Computed values

ordered Ga0.5Al0.5P0.5Sb0.5 (#160) by PBEsol+D3(BJ) => theoretical smallest direct gap 0.224 eV
monoclinic HfO2 (P21/c) by AM05 => theoretical smallest direct gap 3.958 eV [experimental value: smallest direct gap 5.61 eV (monoclinic, powder, 300 K, diffuse reflectance)]
ordered Ge0.5Si0.5O2 (#65) by PBEsol+D3 => theoretical smallest direct gap 3.157 eV
calcium dichloride (#225), (110) surface, 11.7 Å slab by HSEsol => theoretical smallest direct gap 5.743 eV [experimental value: bulk CaCl2 (Pnnm): band gap 10.5 eV (single crystal, XPS and quantum yield)]